DFT results

[PW91] gallium antimonide-I, +1.5% biaxial strain in the (001) plane: V/N = 30 A^3/atom
[PET-OMat-S (machine-learned potential)] CdZr2NiIn in No. 65: V/N = 20 A^3/atom
[PET-OMat-S+D3(BJ) (machine-learned potential)] Cd2Sb2Te5 in P-3m1: V/N = 29 A^3/atom
[PBE+U] Zn2MnP2O9 in No. 108: V/N = 14 A^3/atom
[RPBE] HfVO4 in P-4m2: V/N = 11 A^3/atom
[GGA-PBE] Ag2PbGeSe4 in No. 82: V/N = 30 A^3/atom
[GGA-PBEsol] SnS (tin monosulfide) in No. 62: V/N = 23 A^3/atom; vs lab value: volume = 24.31 Å³/atom (diffraction)
[MACE-MPA-0+D3(BJ) (machine-learned potential)] ScIn2GaO6 in R3, -1.6% uniaxial strain along [11-20]: V/N = 12 A^3/atom
[SevenNet-0 (machine-learned potential)] TiNb3Ru4 in No. 123, -2.4% biaxial strain in the (001) plane: V/N = 16 A^3/atom
[r²SCAN] EuSn3 in No. 123: V/N = 27 A^3/atom
[SevenNet-0 (machine-learned potential)] YSc4N5 in No. 166: V/N = 12 A^3/atom
[Stillinger-Weber (force field)] HgZnS2 in No. 156, at 2 GPa: V/N = 22 A^3/atom
[PET-OMat-S (machine-learned potential)] Co3NiB2 in No. 42, +0.75% uniaxial strain along [010]: V/N = 9 A^3/atom
[GFN1-xTB (tight binding)] W6ZnSiSe6 in No. 174, +2.25% uniaxial strain along [0001]: V/N = 20 A^3/atom
[GGA-PBE] HfMoO5 in No. 6, -1.5% uniaxial strain along [100]: V/N = 14 A^3/atom
[Tersoff (force field)] Ge9Si5 in No. 160: V/N = 22 A^3/atom
[GGA-PBEsol] CaZrPd4As2 in No. 166, at 2 GPa: V/N = 17 A^3/atom
[MACE-MPA-0 (machine-learned potential)] Cd4SnSiO8 in No. 216: V/N = 13 A^3/atom
[GGA-PBE] CoCu in No. 187: V/N = 12 A^3/atom
[GGA-PBE] TaWN2 in No. 25: V/N = 11 A^3/atom
[rSCAN] NiRu in No. 123: V/N = 12 A^3/atom
[PBE+U] Ba2CrSi2O8 in No. 32: V/N = 15 A^3/atom
[GGA-PBEsol] 2H-silicon carbide in No. 186, -1.5% biaxial strain in the (10-10) plane: V/N = 10 A^3/atom; vs lab value: unstrained SiC (P63mc): volume = 10.34 Å³/atom (diffraction)
[PET-OMAD-S (machine-learned potential)] YSc2AlN4 in P1, P1 order with 58% unlike pairs: V/N = 11 A^3/atom